DFT results

Ti3AlC in Pm-3m
functional: WC
lowest optical phonon frequency at Γ (imaginary shown as negative): 231.9 cm^-1

ZrAuGa in P63mc
functional: hybrid DFT (HSE06)
atomic volume: 19 Å³ per atom

TlGa4AlP6 in P3m1
functional: hybrid DFT (HSE06)
electron effective mass m*: 0.29 m₀

CaWO4 (calcium tungstate) in P2/c
functional: DFT (r2SCAN)
atomic volume: 13 Å³ per atom
experimental value: CaWO4 (I41/a): volume 13.03 Å³/atom (diffraction)

ZnAu2GeS2Se2 in C2
functional: DFT (PBEsol)
computed smallest direct gap: 0.201 eV

Cs2SrMg2S4 in C2/m, +1.6% biaxial strain in the (001) plane
functional: DFT (PBEsol)
lowest optical phonon frequency at Γ (imaginary shown as negative): 37.12 cm^-1

La2Ni2Al in Immm
functional: DFT (r2SCAN)
lowest optical phonon frequency at Γ (imaginary shown as negative): 73.98 cm^-1

LaLuCo2Si2 in Imma
functional: PET-OMat-S (machine-learned potential)
remark: doubtful: it relaxed to a cell whose proportions differ from the given one's by over 8%
transverse acoustic velocity vT in polycrystalline form: 2.443 km/s
θD from elastic constants: 306.8 K

perovskite lanthanum yttrium oxide, +2.4% biaxial strain in the (001) plane, other dimensions held
functional: DFT (r2SCAN)
ε(0): 43
experimental value: LaYO3 (Pnma): static permittivity 29 (film, La2O3 and Y2O3 combined 1:1)

ScNi2B2 in C2/c
functional: DFT (r2SCAN)
electrical resistivity at 300 K: 85 micro-ohm cm

Cu2GaAlSe4 in I-4
functional: DFT (r2SCAN)
atomic volume: 22 Å³ per atom

Na2LiO9 in Imm2
functional: DFT (r2SCAN)
density of electronic states g(E) within roughly 0.4 eV on either side of the Fermi level: 0.261 states/eV per atom
maximum zone-centre phonon frequency ω_max of the modelled cell: 1098 cm^-1
formation energy referenced to the Imm2 phases of LiO3 and NaO3: -3.533 meV per atom

CaAg5Ga in I-4m2
functional: BEEF-vdW
atomic volume: 21 Å³ per atom

GaSiO3 in P-31m
functional: SevenNet-0 (machine-learned potential)
GH: 52.83 GPa
isotropic Young's modulus in the Voigt–Reuss–Hill (VRH) scheme: 137.6 GPa
elastic stiffness c11: 225.7 GPa
elastic stiffness c12: 84.63 GPa
elastic stiffness c13: 53.94 GPa
elastic stiffness c33: 210.1 GPa

CaRuNiSi2 in I-4m2, on the lattice of CaRuPtSi2
functional: DFT (PBEsol)
computed band gap: 0.0 eV

LaAuZn2Ga in I-4m2
functional: DFT (PBEsol)
atomic volume: 20 Å³ per atom

PdPt2Cu in P4/mmm
functional: r2SCAN+SOC
remark: doubtful
density of electronic states g(E) within roughly 0.4 eV on either side of the Fermi level: 0.897 states/eV per atom
formation energy referenced to the Pm-3m phases of Pd3Cu and Pt3Cu: -5.600 meV per atom

Cs3NaMoWO8 in P3m1
functional: RS-DDH
computed band gap: 7.9 eV

ordered Sn0.2Ge0.8 in Imma
functional: DFT (r2SCAN)
remark: without LO-TO splitting
top zone-centre optical mode: 276 cm^-1

L12 Ag3In, -1% uniaxial strain along [111]
functional: AM05
density of electronic states g(E) within roughly 0.2 eV on either side of the Fermi level: 0.294 states/eV per atom
average Fermi velocity: 12.23 10⁵ m/s

YAgGa in P-6m2
functional: optB86b-vdW
atomic volume: 21 Å³ per atom

Ca2SnO4 in P21/m, at 4 GPa
functional: DFT (PBEsol)
remark: without LO-TO splitting
top zone-centre optical mode: 757 cm^-1

Hg5S2Se2Te in R3m
functional: PET-MAD-S 1.6 (machine-learned potential)
GH: 13.33 GPa
isotropic Young's modulus in the Voigt–Reuss–Hill (VRH) scheme: 36.50 GPa
elastic stiffness c11: 64.84 GPa
elastic stiffness c12: 39.90 GPa
elastic stiffness c13: 32.78 GPa
elastic stiffness c33: 77.17 GPa

Nb2Pd in I4/mcm, -0.8% biaxial strain in the (001) plane
functional: DFT (r2SCAN)
computed band gap: 0.0 eV